MACE-MPA-0 (machine-learned potential) run on Ni6CoMn (P4/mmm), uniaxial strain ∥ [001]: -1% finished: mean atomic volume = 11.2 A^3/atom
PET-OMat-S (machine-learned potential) run on GaAlTi2O6 (R3) finished: mean atomic volume = 10.2 A^3/atom
rev-vdW-DF2 run on NbWO4 (Cmmm), (001) in-plane biaxial strain of +4.5% finished: mean atomic volume = 12.4 A^3/atom
PBEsol run on CuBa2TeO6 (I4/mmm) finished: mean atomic volume = 13.3 A^3/atom; vs experiment: CuBa2TeO6 (I4/m): volume = 13.50 Å³/atom (diffraction)
PBEsol run on In3NP2 (Pm), (001) in-plane biaxial strain of -2.4% finished: mean atomic volume = 20.9 A^3/atom
MACE-MPA-0 (machine-learned potential) run on Mn2La2O3Se2 (I4/mmm), uniaxial strain ∥ [100]: -2% finished: mean atomic volume = 18.6 A^3/atom
LDA run on Ni3PtGeSi3 (Pm), uniaxial strain ∥ [100]: +3% finished: mean atomic volume = 12.9 A^3/atom
PBE run on ZnMgO2 (Pmc2_1) finished: mean atomic volume = 12.3 A^3/atom
PBEsol run on TaZrYLu (Pmm2), under 2 GPa pressure finished: mean atomic volume = 23.0 A^3/atom
rVV10 run on Sn4SiC3 (Pmm2), under 1.5 GPa pressure finished: mean atomic volume = 19.0 A^3/atom
PBEsol run on Ti2SnSiO8 (Pmmm), at 4 GPa finished: mean atomic volume = 10.1 A^3/atom
SevenNet-l3i5 (machine-learned potential) run on LiBiO3 (lithium bismuthate) (R3c) finished: mean atomic volume = 12.3 A^3/atom
MACE-MPA-0 (machine-learned potential) run on CoIrRuW (Pmmm), uniaxial strain ∥ [100]: +1.5% finished: mean atomic volume = 13.7 A^3/atom
PBE+D3(BJ) run on Al5InN3As3 (P3m1), under 8 GPa pressure finished: mean atomic volume = 14.8 A^3/atom
r2SCAN run on AlSc5N6 (C2/m), uniaxial strain ∥ [100]: +0.75% finished: mean atomic volume = 11.0 A^3/atom
PBE run on RuO2 (ruthenia) (I4_1/amd) finished: mean atomic volume = 12.4 A^3/atom; vs experiment: RuO2 (P42/mnm): volume = 10.45 Å³/atom (diffraction)
SevenNet-0+D3(BJ) (machine-learned potential) run on CdI2-type stannic selenide, uniaxial strain ∥ [1-100]: -3% finished: mean atomic volume = 24.7 A^3/atom; vs experiment: unstrained SnSe2 (P-3m1): volume = 25.73 Å³/atom (diffraction)
SevenNet-l3i5+D3(BJ) (machine-learned potential) run on defect chalcopyrite cadmium indium telluride finished: mean atomic volume = 34.7 A^3/atom; vs experiment: volume = 34.10 Å³/atom (diffraction)
PET-OMAD-S (machine-learned potential) run on Zn2CdMgTe4 (Pm) finished: mean atomic volume = 30.8 A^3/atom
MACE-MPA-0 (machine-learned potential) run on NiCoFe (P3m1) finished: mean atomic volume = 11.3 A^3/atom
PET-OMat-S (machine-learned potential) run on Ga2Sc8YLaN12 (C2/m) finished: mean atomic volume = 12.3 A^3/atom
Tersoff (force field) run on 15R-carborundum, (0001) in-plane biaxial strain of +0.75% finished: mean atomic volume = 10.5 A^3/atom; vs experiment: unstrained SiC (P3m1): volume = 10.34 Å³/atom (diffraction)
SCAN run on AlNaTe2 (I4/mcm), uniaxial strain ∥ [100]: +4.5% finished: mean atomic volume = 29.1 A^3/atom
PET-OMAD-S (machine-learned potential) run on NbTiPb2O6 (P4/mmm) finished: mean atomic volume = 12.7 A^3/atom